Calculated properties

We ran vdW-DF-C09 on monoclinic Li2HgSiS3Se [Cc] (remark: doubtful: it includes the strain energy of another functional's geometry) and found that its formation energy from the elements is -0.94 eV atom⁻¹.
When cubic ZrMnIrGe [F-43m] is calculated with PBEsol, the bulk modulus is 218 GPa.
When tetragonal Mg3IrAu2 [P4/mmm] is calculated with RPA@r2SCAN, the formation energy from the elements is -0.49 eV atom⁻¹.
We ran HSE06 on UPt4B [P6/mmm] and found that its calculated VBM–CBM gap is 0.00 eV.
When K2NiF4-type dicalcium silicate [I4/mmm] is calculated with r2SCAN, the elastic stiffness coefficient c33 is 318.9 GPa, the elastic stiffness coefficient c44 is 111.2 GPa, the Voigt-Reuss-Hill Poisson ratio ν_VRH is 0.233, the v_L (polycrystal) is 9.147 km/s, the v_t (polycrystal) is 5.399 km/s and the θ_D from the mean sound velocity is 809.9 K.
We ran PBEsol+DMFT on Ta3Mo4 [I4/mmm] and found that its calculated VBM–CBM gap is 0.00 eV.
When rhombohedral Hf2MnFe3 [R-3m] is calculated with r2SCAN, the mean atomic volume is 14.6 Å^3/atom.
When monoclinic VSSe [Cm] (in the ferromagnetic phase) is calculated with r2SCAN+D3(BJ), the formation energy from the elements is -0.97 eV atom⁻¹.
We ran r2SCAN on rhombohedral Ga4B3As7 [R3] and found that its formation energy from the elements is -0.19 eV atom⁻¹.
We ran LDA on hexagonal ZrPdSi [P-62m] and found that its mean atomic volume is 15.8 Å^3/atom.
We ran MACE-MPA-0 (machine-learned potential) on tetragonal ordered Sn0.5Ge0.5S2 [P-42c] (in the SnGeSe4 lattice) and found that its elastic stiffness coefficient c44 is 9.61 GPa, its Voigt-Reuss-Hill Poisson ratio ν_VRH is 0.191, its v_L (polycrystal) is 2.696 km/s, its v_t (polycrystal) is 1.667 km/s and its θ_D from the mean sound velocity is 175.0 K.
When tetragonal hafnium oxide is calculated with r2SCAN, the mean atomic volume is 10.9 Å^3/atom. Experiment gives HfO2 (P21/c) a volume of 11.53 Å³/atom (diffraction).